| compound | space group | system | theory | remark | result | expt. |
|---|---|---|---|---|---|---|
| Ba1 C1 Ca1 F2 O3 | P63/mmc, hexagonal | - | SevenNet-0 (machine-learned potential) | - | minimum optical phonon frequency ω_min at the Γ point (imaginary modes negative) 45.43 cm-1 | - |
| Bi4Se3O4 | Amm2 | -1.2% biaxial strain in the (010) plane | r²SCAN | - | minimum optical phonon frequency ω_min at the Γ point (imaginary modes negative) 16.69 cm-1 | - |
| Cu4 In1 Sn1 | F-43m, cubic | - | HSEsol | - | density of states within about 0.2 eV of the Fermi energy 0.193 states/eV per atom | - |
| ordered Si0.25Ge0.75O2 | P-4, tetragonal | (001) biaxial strain, ε = -2.4% | HSE | - | calculated electronic band gap 6.17 eV | - |
| Ag1 Nb2 Ta3 | P4/mmm, tetragonal | - | r²SCAN | - | average volume per atom 17.9 A^3/atom | - |
| Ti2WRh | P4/mmm | - | HSE | - | minimum optical phonon frequency ω_min at the Γ point (imaginary modes negative) 134.3 cm-1 | - |
| rutile germania | - | - | PET-OMAD-S (machine-learned potential) | - | average volume per atom 9.4 A^3/atom | volume = 9.26 Å³/atom (diffraction) |
| chalcopyrite zinc germanium arsenide | I-42d, tetragonal | (110) biaxial strain, ε = +2.4% | evGW0@r2SCAN | - | calculated minimum direct band gap 0.796 eV | unstrained ZnGeAs2 (I-42d): band gap = 1.15 eV |
| BaSr2CaSe2S2 | P2/m | - | optB88-vdW | - | calculated electronic band gap 2.32 eV | - |
| Hf2Si2SeS | P4mm | - | N12 | - | minimum optical phonon frequency ω_min at the Γ point (imaginary modes negative) 98.90 cm-1 | - |
| Ni2 Sn1 Zr1 | P63/mmc, hexagonal | - | SCAN | - | density of states within about 0.2 eV of the Fermi energy 0.639 states/eV per atom | - |
| Cs2KZrOCl5 | I4mm | - | HSE | - | calculated electronic band gap 5.07 eV | - |
| rhombohedral KNbO3 | R3m | -2% biaxial strain in the (11-20) plane | GGA-PBEsol | - | calculated minimum direct band gap 2.743 eV | - |
| Sc2MoAl3 | R-3m | - | r²SCAN | - | average volume per atom 18.0 A^3/atom | - |
| B3N2P | C222 | at 6 GPa | GGA-PBEsol | - | minimum optical phonon frequency ω_min at the Γ point (imaginary modes negative) 362.9 cm-1; mean phonon thermal conductivity κ_ph at a temperature of 300 K 130.1 W/mK; mean phonon thermal conductivity κ_ph at room temperature, excluding phonon-isotope scattering 139.5 W/mK | - |
| Ag4 Pd1 Rh1 | Pmmm, orthorhombic | - | GGA-PBEsol | without LO-TO splitting | highest phonon wavenumber at q = 0 (without LO–TO splitting) 201 cm-1 | - |
| LaAgMgCd4 | P4/mmm | - | HSE | - | average volume per atom 25.6 A^3/atom | - |
| Mg1 S2 Te1 Zn2 | P3m1, trigonal | - | HSE | - | calculated electronic band gap 1.50 eV | - |
| Ag4 As2 Sr1 | R-3m, rhombohedral | - | MACE-MPA-0 (machine-learned potential) | - | ΔE_f -0.32 eV atom⁻¹ | - |
| Ge1 Hf3 Si1 Zr1 | C2, monoclinic | - | rev-vdW-DF2 | - | average volume per atom 19.2 A^3/atom | - |
| Cd1 Li2 O4 Ti1 | I-4, tetragonal | - | GGA-PBEsol | - | second-order elastic constant C33 110.3 GPa; second-order elastic constant C44 41.19 GPa; ω_max(Γ) of the simulation cell 718.1 cm-1; Poisson's ratio (Hill) 0.327; longitudinal sound velocity v_l (polycrystalline) 5.272 km/s; polycrystalline shear wave velocity 2.672 km/s | - |
| V2 Zn1 Zr3 | P4/mmm, tetragonal | fixed Zr3Ti2Zn cell | HSE | - | density of states within about 0.2 eV of the Fermi energy 1.041 states/eV per atom | - |
| Al1 Lu1 Nb2 O8 | Cm, monoclinic | - | HSE | - | calculated electronic band gap 4.77 eV | - |
| Co1 Fe1 Ni4 | Pmm2, orthorhombic | - | BEEF-vdW | - | density of states within about 0.4 eV of the Fermi energy 1.122 states/eV per atom; spin polarisation in the vicinity of the Fermi level -66.93 %; highest spin moment of any atom 2.737 μ_B | - |
| Al2 S5 Se1 Zn3 | R3, rhombohedral | (0001) biaxial strain, ε = -0.5% | GGA-PBEsol | without LO-TO splitting | highest phonon wavenumber at q = 0 (without LO–TO splitting) 432 cm-1 | - |
| In3GaAlN5 | R3m | -3% biaxial strain in the (10-10) plane | evGW0@r2SCAN | - | calculated minimum direct band gap 1.033 eV | - |
| K6O2S | P-31m | - | DFT-LDA | - | average volume per atom 28.2 A^3/atom | - |
| ordered Zn0.8Hg0.2O | I4/m, tetragonal | - | GGA-PBEsol | - | density of states within about 0.2 eV of the Fermi energy 0.099 states/eV per atom | - |
| Ta4 W3 | I4/mmm, tetragonal | - | EAM (force field) | - | K_0 233 GPa | - |
| Be1 Se1 Te4 Zn4 | Imm2, orthorhombic | (001) biaxial strain, ε = -0.75% | GGA-PBEsol | - | average volume per atom 25.3 A^3/atom | - |
| Au4 Ba2 Ga4 Hf1 Zr1 | Imm2, orthorhombic | - | r²SCAN | - | ΔE_f -0.70 eV atom⁻¹ | - |
| Ge1 O8 Se2 | C2/m, monoclinic | - | PBEsol+D3(BJ) | - | effective mass of electrons 0.55 m_e | - |